DFT results

Q: What does MACE-MPA-0 (machine-learned potential) give for ZnCdSn2As4 [I-4]?
A: The V/N is 27.8 A^3/atom.

Task: estimate the PET-OMat-S (machine-learned potential) result for Ni3Sn-type Ti3In.
Answer: V/N 18.2 A^3/atom

Task: estimate the r²SCAN result for Ba2Cu2O3 [P-1, No. 2].
Answer: V/N 21.1 A^3/atom

Task: estimate the PET-OMAD-S (machine-learned potential) result for ordered InGaSn0.5Ge0.5Te3 [Amm2, No. 38].
Answer: V/N 27.3 A^3/atom

Task: estimate the GGA-PBEsol result for PbFCl-type CeOCl.
Answer: V/N 18.0 A^3/atom
Experimentally, it has a volume of 19.08 Å³/atom (diffraction).

Q: What does SevenNet-l3i5 (machine-learned potential) give for Sr3Zn6Al3SiGe2 [C2, No. 5]?
A: The V/N is 20.5 A^3/atom.

Task: estimate the r²SCAN result for Sr6Pt2Au [P-31m].
Answer: V/N 38.9 A^3/atom

Task: estimate the MACE-MPA-0 (machine-learned potential) result for ZrCu2Sn [P63/mmc].
Answer: V/N 17.0 A^3/atom

Q: What does GGA-PBEsol give for ScGa3Al3N7 [Cm, No. 8]?
A: The V/N is 11.4 A^3/atom.

Task: estimate the HSE06+D3 result for ZnTe [R-3m, No. 166].
Answer: V/N 28.3 A^3/atom
In the lab, ZnTe (F-43m) shows a volume of 28.08 Å³/atom (diffraction).

Q: What does r²SCAN give for Sr2CoWO6 [I4/m] (remark: not the ground state)?
A: The V/N is 12.3 A^3/atom.
In the lab, Sr2CoWO6 (P21/c) shows a volume of 12.39 Å³/atom (diffraction).

Q: What does HSE06 give for LaInOSe2 [P4/nmm, No. 129]?
A: The V/N is 22.9 A^3/atom.